First-principles data

At the DFT (r2SCAN) level, LaNiC2 (Amm2) shows a lattice parameter a of 4.012 angstrom, a b-axis lattice constant of 4.535 angstrom and a lattice parameter c of 6.115 angstrom. In experiments on it, a = 3.96, b = 4.564, c = 6.203 Å (orthorhombic Amm2, powder XRD, on the paper's own axes).

At the PBE+D3 level, rock-salt NbC (Fm-3m) shows a lattice parameter a of 4.450 angstrom. Experimentally, it has a = 4.458 Å (fcc).